tetragonal CsNa2TaSe4 in I-42m, keeping the CsNa2VSe4 lattice by DFT-PBEsol → C11 46.14 GPa, C12 23.13 GPa, C13 13.83 GPa, C33 29.71 GPa, C44 3.45 GPa
TiOF2 in C2/c by DFT-PBEsol → theoretical band gap 2.22 eV; vs measured: TiOF2 (cubic, Pm-3m): band gap 2.97 eV (powder, UV-Vis diffuse reflectance)